| formula | space group | method | remark | result | observed |
|---|---|---|---|---|---|
| Ca3P4 | Fdd2 | r²SCAN | - | dE_g/dP -38.3 meV/GPa; computed change in band gap per unit volumetric strain 2.04 eV; computed volume deformation potential of the minimum direct band gap 1.40 eV; bulk modulus −V(∂P/∂V) 53.4 GPa | - |
| BeTe (beryllium telluride) | F-43m | r²SCAN | - | dE_g/dP -40.2 meV/GPa; computed change in band gap per unit volumetric strain 2.39 eV; computed volume deformation potential of the minimum direct band gap 0.95 eV; bulk modulus −V(∂P/∂V) 59.3 GPa | bulk modulus = 66.8 GPa (zinc blende (B3), powder, 300 K) |
| PdCaF5 | C2/c | r²SCAN | - | dE_g/dP -22.7 meV/GPa; computed change in band gap per unit volumetric strain 1.71 eV; computed volume deformation potential of the minimum direct band gap 1.15 eV; d ln M/d ln V 0.45; bulk modulus −V(∂P/∂V) 75.5 GPa | - |
| ordered K0.75Na0.25Si | P2_1/c | r²SCAN | - | dE_g/dP 50.2 meV/GPa; computed change in band gap per unit volumetric strain -0.92 eV; computed volume deformation potential of the minimum direct band gap -0.38 eV; bulk modulus −V(∂P/∂V) 18.4 GPa | - |
| SnBa4P4 | P4_2/nmc | r²SCAN+rVV10 | - | dE_g/dP -24.4 meV/GPa; computed change in band gap per unit volumetric strain 1.06 eV; computed volume deformation potential of the minimum direct band gap 1.04 eV; bulk modulus −V(∂P/∂V) 43.3 GPa | - |
| BiDyBa2O6 | Fm-3m | r²SCAN | 4f levels left out | dE_g/dP 77.2 meV/GPa; computed change in band gap per unit volumetric strain -10.1 eV; computed volume deformation potential of the minimum direct band gap -10.1 eV; bulk modulus −V(∂P/∂V) 131 GPa | - |
| CuSO3 | C2/m | r²SCAN+rVV10 | - | dE_g/dP 17.4 meV/GPa; computed change in band gap per unit volumetric strain -0.43 eV; computed volume deformation potential of the minimum direct band gap -0.22 eV; d ln M/d ln V -0.05; bulk modulus −V(∂P/∂V) 24.5 GPa | - |
| TaLi2NaSe4 | P-42m | r²SCAN+rVV10 | - | dE_g/dP -91.3 meV/GPa; computed change in band gap per unit volumetric strain 0.90 eV; computed volume deformation potential of the minimum direct band gap 0.86 eV; bulk modulus −V(∂P/∂V) 9.9 GPa | - |
| ZrAg3Y3Se8 | R-3m | r²SCAN+rVV10 | - | dE_g/dP -40.4 meV/GPa; computed change in band gap per unit volumetric strain 2.26 eV; computed volume deformation potential of the minimum direct band gap 2.23 eV; bulk modulus −V(∂P/∂V) 56.1 GPa | - |
| MoTeS | R3m | r²SCAN+rVV10 | - | dE_g/dP -69.4 meV/GPa; computed change in band gap per unit volumetric strain 2.84 eV; computed volume deformation potential of the minimum direct band gap -1.17 eV; bulk modulus −V(∂P/∂V) 40.9 GPa | - |
| Mn2BaSi2O7 | C2/c | r²SCAN+U | - | dE_g/dP 9.9 meV/GPa; computed change in band gap per unit volumetric strain -0.65 eV; computed volume deformation potential of the minimum direct band gap -1.39 eV; d ln M/d ln V 0.04; bulk modulus −V(∂P/∂V) 65.3 GPa | - |
| Cu2Ti3NbP6O24 | R3 | r²SCAN+U | - | dE_g/dP -6.2 meV/GPa; computed change in band gap per unit volumetric strain 0.72 eV; computed volume deformation potential of the minimum direct band gap 0.53 eV; bulk modulus −V(∂P/∂V) 116 GPa | - |
| C16H16N2O10Zn | P1 | r²SCAN+rVV10 | - | dE_g/dP 19.5 meV/GPa; computed change in band gap per unit volumetric strain -0.41 eV; computed volume deformation potential of the minimum direct band gap -0.49 eV; bulk modulus −V(∂P/∂V) 21.1 GPa | - |
| MnY2N3 | Immm | r²SCAN | - | dE_g/dP -15.9 meV/GPa; computed change in band gap per unit volumetric strain 2.70 eV; computed volume deformation potential of the minimum direct band gap 2.35 eV; d ln M/d ln V 0.53; bulk modulus −V(∂P/∂V) 170 GPa | - |
| C13H9BrN2 | P-1 | r²SCAN+rVV10 | - | dE_g/dP -165 meV/GPa; computed change in band gap per unit volumetric strain 1.86 eV; computed volume deformation potential of the minimum direct band gap 1.86 eV; bulk modulus −V(∂P/∂V) 11.3 GPa | - |
| Ba2TaVS6 | C2/m | r²SCAN | - | dE_g/dP -44.6 meV/GPa; computed change in band gap per unit volumetric strain 2.59 eV; computed volume deformation potential of the minimum direct band gap 2.16 eV; d ln M/d ln V 0.63; bulk modulus −V(∂P/∂V) 58.1 GPa | - |
| Mn4CaO8 | C2/m | r²SCAN+U | - | dE_g/dP -31.8 meV/GPa; computed change in band gap per unit volumetric strain 2.47 eV; computed volume deformation potential of the minimum direct band gap 0.75 eV; d ln M/d ln V 0.18; bulk modulus −V(∂P/∂V) 77.8 GPa | - |
| C6H8AgBrN2 | P2_1/c | r²SCAN+rVV10 | - | dE_g/dP -120 meV/GPa; computed change in band gap per unit volumetric strain 1.82 eV; computed volume deformation potential of the minimum direct band gap 1.82 eV; bulk modulus −V(∂P/∂V) 15.2 GPa | - |
| TiLi2K4Ge4O13 | P4nc | r²SCAN | - | dE_g/dP 96.3 meV/GPa; computed change in band gap per unit volumetric strain -4.87 eV; computed volume deformation potential of the minimum direct band gap -4.36 eV; bulk modulus −V(∂P/∂V) 50.6 GPa | - |
| Ca4Al6O12(SO4) (calcium sulfoaluminate) | I-4 | r²SCAN | - | dE_g/dP 65.1 meV/GPa; computed change in band gap per unit volumetric strain -4.95 eV; computed volume deformation potential of the minimum direct band gap -5.22 eV; bulk modulus −V(∂P/∂V) 76.0 GPa | - |
| Al2GaAs3 | Cc | r²SCAN | - | dE_g/dP -20.7 meV/GPa; computed change in band gap per unit volumetric strain 1.55 eV; bulk modulus −V(∂P/∂V) 74.9 GPa | - |
| KBi(C2O4)2·5H2O | Fdd2 | r²SCAN+rVV10 | - | dE_g/dP -126 meV/GPa; computed change in band gap per unit volumetric strain 4.87 eV; computed volume deformation potential of the minimum direct band gap 4.87 eV; bulk modulus −V(∂P/∂V) 38.8 GPa | - |
| AgGaTe2 (silver gallium telluride) | P-4m2 | r²SCAN+rVV10 | - | dE_g/dP 54.9 meV/GPa; computed change in band gap per unit volumetric strain -2.71 eV; computed volume deformation potential of the minimum direct band gap -2.71 eV; bulk modulus −V(∂P/∂V) 49.4 GPa | AgGaTe2 (I-42d): bulk modulus = 41.21 GPa (powder) |
| CrCsP2Se7 | C2 | r²SCAN+rVV10 | - | dE_g/dP -25.6 meV/GPa; computed change in band gap per unit volumetric strain 0.43 eV; computed volume deformation potential of the minimum direct band gap 0.43 eV; d ln M/d ln V 0.08; bulk modulus −V(∂P/∂V) 17.0 GPa | - |